First-principles data

Compound	Case	observed	Method	Calculated minimum direct energy gap [eV]
(0001) 4H-Ge surface	slab thickness 13.2 Å, H-passivated	-	HSE06	0.926
(110) c-BP surface	slab thickness = 20.8 Å	BP (F-43m): smallest direct gap = 4.25 eV (film, photo- and electroreflectance)	HSE06	2.282